WSSe in Imm2
functional: PBE+D3(BJ)
computed Eg: 0.9 eV
observed: WSSe (P3m1): optical gap = 1.84 eV (film, 1 layer, photoluminescence band centre)

tetragonal InLa2Ni2 in P4/mbm, No. 127
functional: LDA
density of electronic states g(E) within roughly 0.2 eV on either side of the Fermi level: 0.694 states/eV per atom